Calculated properties

compound, symmetry, case, theory, remark, result, experiment
Cs4CuAg3O4, Fmm2, -, PBEsol, doubtful, hole eff. mass (directional harmonic avg.) 3.153 m_0, -
ordered CdPbP0.5As1.5, C2, -, LDA, doubtful: it includes the strain energy of another functional's geometry, formation energy per atom 0.1 eV atom⁻¹, -
Al2LaZn2, I4/mmm, "mercury-for-aluminum substitution (HgAl), 1 in 10", MVS, -, DOS within ~0.4 eV of EF 0.308 states/eV per atom, -
Al4AsGa4N7, Cm, "silicon-for-aluminum substitution (SiAl) (site 1 of 4), 1 in 8", PBEsol, -, DOS within ~0.4 eV of EF 0.104 states/eV per atom, -
Ag2GeTe3, Cmc21, "(010) surface plane, 7.6 Å film", r2SCAN, -, EA 4.4 eV, -
CrMn2Ni, Fm-3m, "(110) surface plane, 6.0 Å film", r2SCAN, -, WF 4.2 eV, -
FeCo2S4, I41/amd, "neutral S vacancy, 28-atom cell, from the pure elements", AM05, doubtful: it includes the strain energy of another functional's geometry, formation energy 3.4 eV, -
AsRhS, Pca21, -, HSE06, -, theoretical VBM–CBM gap 1.9 eV, AsRhS (phase not stated): band gap 1.2 eV
Ag2Ca3Pd, P4/mmm, "neutral silver-site vacancy (VAg), 24-atom cell, from the pure elements", PBEsol, -, formation energy 0.7 eV, -
BaCu3O4, Cmmm, -, PBEsol, -, lattice constant a 5.470 angstrom; lattice constant b 10.94 angstrom; c-axis length 3.933 angstrom, "a = 5.54, b = 10.97, c = 3.94 Å (diffraction, on the paper's own axes)"
CuNiSb2, P-3m1, "(10-10) surface plane, 10.5 Å film", LDA, -, DOS within ~0.2 eV of EF 0.462 states/eV per atom, -
In2AlAs3, C2, "(100) surface, 12.6 Å film", HSE06, -, VBM depth below vacuum 5.5 eV, -